Calculated properties

DFT-HSE06 run on rhombohedral Mg2ScSbO6 [#146] finished: E_form = -2.59 eV atom⁻¹
r2SCAN+rVV10 run on hexagonal PbTe [#194] finished: E_form = -0.48 eV atom⁻¹; vs experimental value: PbTe (B1, Fm-3m): formation enthalpy = -73.2 kJ/mol (298 K)
DFT-r2SCAN run on rhombohedral ScZr3Fe8 [#160] finished: E_form = -0.21 eV atom⁻¹
DFT-r2SCAN run on trigonal NaCu2S2 [#164] finished: E_form = -0.64 eV atom⁻¹
DFT-r2SCAN run on cubic Ba2TiMoO6 [#225] finished: E_form = -3.02 eV atom⁻¹
r2SCAN+rVV10 run on tetragonal RbPo2 [#139] finished: E_form = -0.62 eV atom⁻¹
DFT-r2SCAN run on NaScSn [P4/nmm] finished: E_form = -0.39 eV atom⁻¹
DFT-r2SCAN run on Mg2InGa [Pmma], no spin finished: E_form = -0.12 eV atom⁻¹
DFT-r2SCAN run on tetragonal LaPd2Ge2 [#139] finished: E_form = -0.89 eV atom⁻¹
HSE06+D3 run on tetragonal HgZnCl4 [#112] finished: E_form = -1.04 eV atom⁻¹
DFT-r2SCAN run on rhombohedral RbTa(PO4)2 [#148] finished: E_form = -2.67 eV atom⁻¹
DFT-r2SCAN run on tetragonal Ba2BiScO5 [#107] finished: E_form = -2.73 eV atom⁻¹
DFT-r2SCAN run on cubic Li4ScF7 [#216] finished: E_form = -3.52 eV atom⁻¹
DFT-r2SCAN run on RbAsTe2 [R-3m] finished: E_form = -0.45 eV atom⁻¹
DFT-r2SCAN run on triclinic AlSi2O4(PO4) [#1] finished: E_form = -2.87 eV atom⁻¹
r2SCAN+rVV10 run on orthorhombic YI3 [#63] finished: E_form = -1.58 eV atom⁻¹; vs experimental value: YI3 (R-3): formation enthalpy = -147.4 kcal/mol (298 K)
DFT-r2SCAN run on monoclinic Ag2PbBr4 [#12] finished: E_form = -0.69 eV atom⁻¹
DFT (LDA) run on rhombohedral KAuZn2 [#166] finished: E_form = -0.19 eV atom⁻¹
DFT-r2SCAN run on tetragonal LaRe2Si2 [#139] finished: E_form = -0.46 eV atom⁻¹
r2SCAN+rVV10 run on trigonal ZnGe2Se3 [#156] finished: E_form = -0.35 eV atom⁻¹
DFT-HSE06 run on rhombohedral TlScO2 [#166] finished: E_form = -2.39 eV atom⁻¹
DFT-r2SCAN run on rhombohedral KLiNb2O6 [#146] finished: E_form = -2.73 eV atom⁻¹
r2SCAN+rVV10 run on Rb2SiH6 [Fm-3m] finished: E_form = -0.28 eV atom⁻¹
r2SCAN+rVV10 run on hexagonal BaCd2As2 [#194] finished: E_form = -0.78 eV atom⁻¹
r2SCAN+rVV10 run on orthorhombic Ac4BiSb3O4 [#25] finished: E_form = -2.44 eV atom⁻¹
r2SCAN+rVV10 run on trigonal Rb4BaCaAg2 [#156] finished: E_form = -0.06 eV atom⁻¹
r2SCAN+rVV10 run on orthorhombic BaSi [#63] finished: E_form = -0.56 eV atom⁻¹; vs experimental value: formation enthalpy = -100 kJ/mol (give or take 0.03, by Knudsen effusion)
DFT-r2SCAN run on orthorhombic SrCdS2 [#62] finished: E_form = -1.59 eV atom⁻¹
r2SCAN+rVV10 run on β-Mg3As2 [#164] finished: E_form = -0.76 eV atom⁻¹; vs experimental value: Mg3As2 (phase not stated): formation enthalpy = -440 kJ/mol (298 K, Knudsen effusion mass spectrometry)
r2SCAN+rVV10 run on orthorhombic CsI2Br [#36] finished: E_form = -0.99 eV atom⁻¹
DFT-r2SCAN run on monoclinic Ba5O4(O2) [#8] finished: E_form = -2.57 eV atom⁻¹
r2SCAN+rVV10 run on AgBr [Cmcm] finished: E_form = -0.42 eV atom⁻¹; vs experimental value: AgBr (II): formation enthalpy = -23.78 kcal/mol, or -0.5156 eV/atom (298 K)